Calculated properties

DFT (r2SCAN) run on orthorhombic TiWSi2 [No. 31] finished: λ_ep = 0.316, mean free path of electrons at 300 K = 5.157 nm
rVV10 run on trigonal TeP2O6F2 [No. 147], biaxial ε_∥ = +0.5%, (0001) plane finished: E(ε) − E(0) = 0.106 meV atom⁻¹, average in-plane normal stress (+ tensile, − compressive) = 0.231 GPa
DFT-PBEsol run on rhombohedral Mg4N2BrI [No. 166] finished: calculated band gap E_g = 0.46 eV
optPBE-vdW run on Y3HfCu2 [P4/mmm] finished: formation energy = -0.13 eV/atom
mBEEF run on hexagonal TiZrB4 [No. 191] finished: DOS within ~0.2 eV of E_F = 0.128 states/eV per atom
HSEsol+SOC run on chalcopyrite ZnGeP2 finished: atomic volume = 19.6 Å3/atom [measured: volume 20.05 Å³/atom (diffraction)]
DFT-PBEsol run on tetragonal MoRu2Cu [No. 123] (remark: without LO-TO splitting) finished: maximum zone-center phonon frequency (no LO-TO splitting) = 228 1/cm
HISS+SOC run on monoclinic AsTe2 [No. 12] finished: calculated band gap E_g = 0.48 eV
hybrid DFT (HSE06) run on monoclinic PbZnSe2 [No. 8] finished: lowest zone-centre optic mode frequency (negative when imaginary) = 33.37 1/cm
DFT (r2SCAN) run on rhombohedral Lu5C [No. 166] (remark: without LO-TO splitting) finished: maximum zone-center phonon frequency (no LO-TO splitting) = 439 1/cm
PET-OMat-S (machine-learned potential) run on orthorhombic Al5N2P3 [No. 44] finished: shear modulus (VRH average) = 56.78 GPa, E_VRH = 145.2 GPa, Poisson's ratio ν_H in the Hill approximation = 0.279, Vickers hardness (empirical model) = 8.573 GPa, longitudinal acoustic velocity (polycrystalline average) = 8.350 km/s, polycrystalline shear wave velocity = 4.626 km/s
DFT-PBEsol run on wurtzite InSb, under +4.5% shear between [0001] and [1-100] finished: E(ε) − E(0) = 3.454 meV atom⁻¹, shear stress τ = 0.721 GPa